compound	space group	system	functional	remark	result	expt.
SnIn₂ZnO₆	R3	uniaxial strain ε = -2.4% along [0001]	PBEsol	without LO-TO splitting	top zone-centre optical mode 616 cm-1	-
In₃Y₂La	P4/mmm	-	PBEsol	-	ΔHf -0.55 eV/atom	-
SnRh₂Y	I4/mmm	+1.5% shear, axes [110] and [001]	HSE06	-	DOS within ~0.2 eV of EF 0.259 states/eV per atom; ⟨vF⟩ 7.681 10⁵ m/s; E(ε) − E(0) 0.862 meV/atom; shear stress τ 1.052 GPa	-
ordered In₀.₂₅Al₀.₇₅N	Amm2	uniaxial strain ε = -2.4% along [100]	PBEsol on HSE06 bands+SOC	-	isotropically averaged electron mobility μe at 300 K 975.3 cm2/V·s; electron mobility μe in the loading direction at T = 300 K 827.1 cm2/V·s; mean transverse electron mobility (⊥ to the loading axis, 300 K) 1049 cm2/V·s; Tr(μh)/3 at T = 300 K 73.83 cm2/V·s; μh along the stress axis at 300 K 170.0 cm2/V·s; average hole mobility perpendicular to the stress at 300 K 25.73 cm2/V·s	-
BiInS	P2₁/m	-	PBEsol	-	DOS within ~0.2 eV of EF 0.163 states/eV per atom	-
BiTeF	P3m1	uniaxial strain ε = +1.6% along [112̄0]	HSE06+D3	-	calculated E_gap 1.63 eV	-
Zn₄Mg₂Se₅Te	P3m1	-	PBEsol	-	volume per atom 24.6 Å³/atom	-
LuInC3N6	R3	-	TPSSh	-	volume per atom 14.5 Å³/atom	-
TiSiC₂	R3m	(0001) biaxial strain, ε = +1%	r2SCAN	-	E(ε) − E(0) 3.016 meV/atom; average of the two in-plane principal stresses (tension taken as positive) 4.058 GPa	-
AlMn₂	Fmmm	-	PBEsol+SOC	-	DOS within ~0.4 eV of EF 0.808 states/eV per atom	-
SnGe₂O₆	Ima2	-	r2SCAN	-	volume per atom 14.5 Å³/atom	-
Al3PAs2	Imm2	+3% biaxial strain in the (001) plane	PBEsol	-	E(ε) − E(0) 13.06 meV/atom; average of the two in-plane principal stresses (tension taken as positive) 3.078 GPa	-
Pd₂Pt	P3̄m1	-	HSE06	without LO-TO splitting	top zone-centre optical mode 196 cm-1	-
C54-TiSi₂	-	-	optPBE-vdW	-	volume per atom 14.4 Å³/atom	volume = 14.14 Å³/atom (diffraction)
Bi₂Mn₂Ba	P3̄m1	-	PBEsol	not the ground state	wavenumber of the lowest-lying optical phonon at the Brillouin zone centre (negative if imaginary) 39.22 cm-1	-
Ga3Al2P5	I-4m2	-	r2SCAN	-	calculated minimum direct energy gap 1.967 eV	-
Al₂PtRh	Cmmm	-	N12	-	ΔHf -0.99 eV/atom	-
Zn₂WTi₃	P4/mmm	-	PBEsol	-	DOS within ~0.2 eV of EF 0.793 states/eV per atom; isotropic shear modulus μ (Hill approximation) 60.66 GPa; modulus of elasticity (Hill average) 159.2 GPa; elastic stiffness c11 205.1 GPa; elastic stiffness c12 132.1 GPa; elastic stiffness c13 110.4 GPa	-
In₃AlO₄F₄	P3m1	-	r2SCAN	-	volume per atom 14.3 Å³/atom	-
Ga₃B₂Sb₅	Imm2	-	r2SCAN	-	crystallographic density Dx 5.786 g cm⁻³; ⟨dNN⟩ 2.408 Å; lattice parameter a 4.058 Å; cell parameter along the b axis 20.32 Å; lattice parameter c 5.844 Å; mean first-shell distance ⟨R⟩ for the Sb site 2.441 Å	-
ZnAu₂SiS₂Se₂	C2	-	HSE06	-	average nearest-neighbor distance at the 4-coordinate Au site 2.622 Å	-
AlLaB₂O₆	R3̄	-	PBEsol	-	calculated minimum direct energy gap 4.803 eV	-
Ni₃Nb	Fmmm	-	r2SCAN	-	bulk modulus 229 GPa	-
FeSi₂	Fm3̄m	(001) biaxial strain, ε = +2.4%	r2SCAN	-	DOS within ~0.2 eV of EF 0.828 states/eV per atom; ⟨vF⟩ 4.257 10⁵ m/s; E(ε) − E(0) 5.983 meV/atom; average of the two in-plane principal stresses (tension taken as positive) 3.784 GPa	-